DFT results

At the DFT (PBEsol) level, LaAuSb (space group P3m1) shows an average volume per atom of 26.1 Å³ per atom. Experimentally, LaAuSb (P63/mmc) has a volume of 26.13 Å³/atom (295 K, diffraction).
At the r2SCAN+D3(BJ) level, trigonal ordered HfS0.5Se1.25Te0.25 (space group P3m1, #156) shows an average volume per atom of 25.1 Å³ per atom.